Calculated properties

| crystal | symmetry | system | method | remark | V/N [Å³ per atom] | experiment |
|---|---|---|---|---|---|---|
| Al4PAsSb2 | Cm | +2% biaxial strain in the (100) plane | DFT-r2SCAN | - | 26.2 | - |
| Hf3Ni2Si3 | Cmcm | +0.8% biaxial strain in the (010) plane | DFT-r2SCAN | - | 15.1 | unstrained Hf3Ni2Si3 (Cmcm): volume = 15.35 Å³/atom (diffraction) |
| RbLiTe2 | P63/mmc | 1.5 GPa | DFT-PBEsol | - | 33.7 | - |
| rhombohedral BiFeO3 | R3c | at 4.5 GPa | PET-OMat-S (machine-learned potential) | - | 12.4 | BiFeO3 (R3c) at ambient pressure: volume = 12.36 Å³/atom (296 K, diffraction) |
| Zr2Sn2S7Se | P3m1 | 0.5 GPa | PBE+D3(BJ) | - | 22.3 | - |
| cubic cobalt diselenide | - | uniaxial [111] strain of +1% | DFT-PBEsol | - | 15.8 | unstrained CoSe2 (Pa-3): volume = 16.76 Å³/atom (diffraction) |
| gamma-stannous fluoride | P41212 | -1% (001) biaxial strain | LAK | - | 17.8 | unstrained SnF2 (P212121): volume = 18.11 Å³/atom (diffraction) |
| SnMo3S8 | P-6m2 | - | GFN1-xTB (tight binding) | doubtful: it relaxed to a cell whose proportions differ from the given one's by over 8% | 17.5 | - |
| Mg2Zn3O5 | Imm2 | uniaxial [100] strain of -2% | MACE-MPA-0 (machine-learned potential) | - | 12.2 | - |
| cubic rubidium telluride | - | - | DFT-PBE | - | 53.1 | - |
| LiTiO2 | P4/mmm | - | CHGNet 0.3.0 (machine-learned potential) | - | 8.8 | - |
| Al2TeSe | P3m1 | - | PET-OMAD-S+D3(BJ) (machine-learned potential) | - | 25.9 | - |
| ZrRuSi | P-62m | +1% (11-20) biaxial strain | DFT-r2SCAN | - | 16.1 | unstrained ZrRuSi (P-62m): volume = 15.78 Å³/atom (diffraction) |
| Pb2Hg3S5 | I-4m2 | - | DFT (LDA) | - | 27.8 | - |
| Fe5CoB6 | Amm2 | +1.2% (100) biaxial strain | DFT-PBE | - | 8.1 | - |
| Cd2SeTe | P2 | - | SevenNet-l3i5 (machine-learned potential) | - | 29.3 | - |
| coesite (silica) | - | +0.75% (001) biaxial strain | PET-OMat-S (machine-learned potential) | - | 12.0 | unstrained SiO2 (C2/c): volume = 11.38 Å³/atom (diffraction) |
| GaAlSb2 | P3m1 | uniaxial [11-20] strain of +1.5% | PET-MAD-S 1.6 (machine-learned potential) | - | 29.5 | - |
| Sr2Co2O5 | P4/mmm | non-spin-polarized | DFT-r2SCAN | - | 11.7 | Sr2Co2O5 (Ima2): volume = 13.36 Å³/atom (diffraction) |
| Sb3O7F | Cmmm | +2% (010) biaxial strain | DFT-PBE | - | 12.9 | - |
| hafnium oxide (HfO2) | Pa-3 | - | DFT-r2SCAN | - | 11.4 | HfO2 (P21/c): volume = 11.53 Å³/atom (diffraction) |
| wurtzite indium antimonide | - | +2% (11-20) biaxial strain | DFT-PBE | - | 37.5 | unstrained InSb (F-43m): volume = 34.12 Å³/atom (diffraction) |
| NaTaS3 | Cc | 2 GPa | MACE-MPA-0 (machine-learned potential) | - | 21.4 | - |
| CoAg2Cu | R3m | - | DFT-PBE | - | 14.8 | - |